First-principles data

- GaInBP3 (No. 156), (11-20) facet, 5.6 Å thick film: PBE+D3 calculated band gap 0.00 eV
- ZnCdMgO3 (No. 156): HSE06+D3(BJ)-ATM calculated band gap 2.71 eV
- LuF3 (lutetium fluoride) (No. 164), (10-10) facet, 6.6 Å thick film: PBEsol (remark: doubtful) calculated band gap 7.02 eV
- NbTaO5 (No. 12): PBEsol calculated band gap 1.83 eV
- rock-salt PbTe (Fm-3m), (001) surface, 13.1 Å film: r2SCAN calculated band gap 1.42 eV; vs expt.: bulk PbTe (Fm-3m): band gap 0.29 eV (powder, diffuse reflectance)
- NaCl-type lithium fluoride, (001) facet, 13.7 Å thick film: HSE06+D3(BJ) calculated band gap 8.46 eV; vs expt.: bulk LiF (Fm-3m): band gap 13.7 eV (single crystal, optical absorption)
- YCI (C2/m): PBE+D3(BJ) calculated band gap 0.00 eV; vs expt.: band gap 0 eV (a metal, no gap)
- MoHf (No. 65), (010) facet, 12.3 Å thick film: rev-vdW-DF2 calculated band gap 0.00 eV
- PbSbAsO6 (No. 149): HSE06@PBE calculated band gap 3.22 eV
- ordered In0.5Al1.5O3 (No. 146): r2SCAN calculated band gap 4.49 eV
- GeSi2N4 (No. 9): HSE06@PBE calculated band gap 4.73 eV
- chalcopyrite copper indium diselenide, (110) facet, 8.3 Å thick film: PBE calculated band gap 0.59 eV; vs expt.: bulk CuInSe2 (tetragonal, I-42d): band gap 1.01 eV (direct)